1. NbTaC2 (space group No. 123): r²SCAN volume per atom 11.3 Å3/atom
2. Ga5AlN6 (space group R3): HSE06@PBE calculated band gap Eg 3.33 eV
3. half-Heusler NbCoSb (space group F-43m): GGA-PBEsol ⟨vF⟩ 2.082 10⁵ m/s
4. Fe2PBr (space group No. 99), collinear AFM, moments changing sign from one (100) plane to the next: PBE+D3(BJ) calculated band gap Eg 0.00 eV
5. Al2AsP (space group No. 166): MACE-MPA-0 (machine-learned potential) volume per atom 17.2 Å3/atom
6. hexagonal sodium antimonide (space group No. 194): CHGNet 0.3.0 (machine-learned potential) volume per atom 30.4 Å3/atom [measured: volume 29.48 Å³/atom (diffraction)]
7. Re2MoO9 (space group No. 123): GGA-PBEsol D(E) averaged from about 0.4 eV below to about 0.4 eV above EF 0.168 states/eV per atom
8. In6P5As (space group No. 8): GGA-PBEsol mh* (harmonic average over directions) 0.088 m_e
9. BC2P (space group No. 17): MACE-MPA-0 (machine-learned potential) volume per atom 8.3 Å3/atom
10. Pb2SeTe (space group No. 8): PBE0 (remark: doubtful: it includes the strain energy of another functional's geometry) energy per atom referenced to the C2/m atomic arrangement -8.067 meV per atom
11. AlGaSc2S6 (space group No. 146), uniaxial strain ∥ [0001]: -2%: GGA-PBEsol volume per atom 19.0 Å3/atom
12. Si7C6Ge (space group No. 160), P = 1 GPa: r2SCAN+rVV10 (remark: doubtful) D(E) averaged from about 0.4 eV below to about 0.4 eV above EF 0.114 states/eV per atom
13. CsRbFCl (space group P4/mmm): GGA-PBEsol calculated direct band gap 4.505 eV
14. CuBaF2Cl2 (space group No. 166): GGA-PBEsol formation energy from the elements -1.70 eV/atom
15. GeSi2O6 (space group C222), +2% uniaxial strain along [010]: PBE0@PBE calculated direct band gap 7.334 eV
16. AlScInLuO6 (space group No. 146): GGA-PBEsol (remark: doubtful) mh* (harmonic average over directions) 1.972 m_e